Simulation summary

With r²SCAN, we obtain for Ni2AuIn2 in P3m1 (at 16 GPa) an average volume per atom of 15.2 A^3/atom.

Calculations on LuGe in Cmcm, orthorhombic with HSE06 yield a D(E) averaged from about 0.2 eV below to about 0.2 eV above EF of 0.358 states/eV per atom, a Fermi velocity averaged over the Fermi surface of 6.342 10⁵ m/s, a Hill-averaged shear modulus GH of 58.76 GPa, a Hill-averaged Young's modulus of 144.0 GPa, a Poisson's ratio (Hill) of 0.226 and a longitudinal acoustic velocity (polycrystalline average) of 4.143 km s⁻¹.

Calculations on ordered Ta3W0.5Mo0.5 in I4/mmm, tetragonal with EAM (force field) yield a lowest q = 0 optical phonon frequency ν_opt (minus sign if imaginary) of 94.57 cm⁻¹.

Calculations on IrCo2Ni in I4/mmm, tetragonal with PET-OMat-S (machine-learned potential) yield an average volume per atom of 11.8 A^3/atom.

Calculations on SnSbSe2 in P2_1/m, monoclinic (-0.5% (001) biaxial strain) with r²SCAN yield a distance from Sn to its farthest first-shell neighbor of 3.315 angstrom and a strain component in the direction normal to (001) of 0.383 %.

With PET-MAD-S 1.6+D3(BJ) (machine-learned potential), we obtain for ε-FeSi an average volume per atom of 10.5 A^3/atom.

Calculations on Re3Ir in Pm-3m, cubic with HSE06 yield an average volume per atom of 14.2 A^3/atom.

Calculations on Tl2BiSbO8 in Immm, orthorhombic with MACE-MPA-0 (machine-learned potential) yield a lowest q = 0 optical phonon frequency ν_opt (minus sign if imaginary) of 52.91 cm⁻¹.

With r²SCAN, we obtain for K3InF6 in I4/m, tetragonal (remark: doubtful) a hole effective mass (harmonic mean over directions) of 4.517 m_e.

With MACE-MPA-0 (machine-learned potential), we obtain for WRhCoCu in F-43m, cubic (remark: doubtful: the cell is unstable against strain in DFT) a c11 of 210.8 GPa, a c12 of 264.2 GPa and a c44 of 131.9 GPa.

With r2SCAN+rVV10, we obtain for C8H7SbS2 in P2_1, monoclinic a conduction-band effective mass of 1.15 m_e.

Calculations on rock-salt ZnO in Fm-3m, cubic with LDA+U yield an average volume per atom of 8.4 A^3/atom. Experiment gives ZnO (P63mc) a volume of 11.80 Å³/atom (diffraction).

Calculations on ScAuIn in P-62m, hexagonal with GGA-PBEsol yield an average volume per atom of 19.9 A^3/atom.

Calculations on ordered AgIn0.5Al0.5S0.5Se1.5 in P1, triclinic with PBE0 yield a computed Eg (direct) of 2.404 eV and a median photon energy of the optical transitions of 6.863 eV.

Calculations on Li2UO3 in C2/m, monoclinic with HSE12 yield a magnetic moment of 0.33 μB/atom.

Calculations on Ca3Ni7SiGe in R-3m, rhombohedral (R-3m atomic arrangement with 100% mixed pairs) with r2SCAN+rVV10 yield a D(E) averaged from about 0.4 eV below to about 0.4 eV above EF of 0.544 states/eV per atom and an energy relative to the ordered R3m structure of 0.063 meV per atom.

With GGA-PBEsol, we obtain for H8Fe3P2O12 in P2_1/c, monoclinic an E_f of -1.41 eV/atom.

Calculations on YZnSbO in P4/nmm, tetragonal with mBEEF yield a computed Eg (direct) of 0.579 eV.

Calculations on Co3Fe2Pt in P3m1, trigonal with MACE-MPA-0 (machine-learned potential) yield a lowest q = 0 optical phonon frequency ν_opt (minus sign if imaginary) of 50.57 cm⁻¹.

Calculations on ordered In0.75Ga0.25As0.75P0.25 in P4/mmm, tetragonal (+2.4% (001) biaxial strain) with GGA-PBEsol yield a D(E) averaged from about 0.2 eV below to about 0.2 eV above EF of 0.573 states/eV per atom, an E_strained − E_unstrained of 12.35 meV per atom and an average in-plane normal stress (+ tensile, − compressive) of 3.715 GPa.

Calculations on FePd2Ni5 in I4/mmm, tetragonal (pressurized to 3 GPa) with PET-OMat-S (machine-learned potential) yield an average volume per atom of 11.9 A^3/atom.

Calculations on ordered Au2HfSe2.5S0.5 in Pm, monoclinic with r²SCAN (remark: doubtful: so small a gap may close between the k-points) yield a strong-absorption onset (α = 10 μm⁻¹) of 1.661 eV, a 589 nm reflectivity of 40.76 %, a refractive index n (λ = 589 nm) of 4.014, an extinction coefficient at 589 nm of 1.401, a refractive index n (λ = 193 nm) of 1.844 and an extinction coefficient at 193 nm of 1.586.

Calculations on V2ReS6 in Cm, monoclinic (uniaxially strained by +0.75% along [010]) with r2SCAN+D3(BJ) yield a distance from V to its farthest first-shell neighbor of 2.342 angstrom and a mean transverse normal strain of -0.166 %.

With r²SCAN, we obtain for La4PdPt3Si4 in C2, monoclinic (+2% (001) biaxial strain) a distance from La to its farthest first-shell neighbor of 3.349 angstrom and a strain component in the direction normal to (001) of -2.057 %.

With G0W0+BSE, we obtain for Pb2AgCuS2F2 in P-4m2 a median photon energy of the optical transitions of 4.220 eV.

With PET-OMat-S (machine-learned potential), we obtain for Ti2CrRh in P4/mmm, tetragonal a lowest q = 0 optical phonon frequency ν_opt (minus sign if imaginary) of 157.3 cm⁻¹.

Calculations on ordered In0.75Al0.25Sb0.5As0.5 in P3m1, trigonal with PET-MAD-S 1.6 (machine-learned potential) yield a lowest q = 0 optical phonon frequency ν_opt (minus sign if imaginary) of 32.72 cm⁻¹.

With OFR2, we obtain for ordered CsAuSe0.5S2.5 in C2, monoclinic an average volume per atom of 28.6 A^3/atom.

Calculations on V2TaMn3 in P4/mmm, tetragonal with MN12-L yield a D(E) averaged from about 0.2 eV below to about 0.2 eV above EF of 0.259 states/eV per atom.

Calculations on MgRuGa in Amm2 with PET-MAD-S 1.6 (machine-learned potential) (remark: without LO-TO splitting) yield a highest-frequency Γ mode without LO–TO splitting of 358 cm⁻¹.

Calculations on Mg4Zn2STe5 in P3m1, trigonal with GGA-PBEsol yield a D(E) averaged from about 0.4 eV below to about 0.4 eV above EF of 0.190 states/eV per atom.

With SevenNet-0 (machine-learned potential), we obtain for Co4Ni5 in I4/mmm, tetragonal an average volume per atom of 10.9 A^3/atom.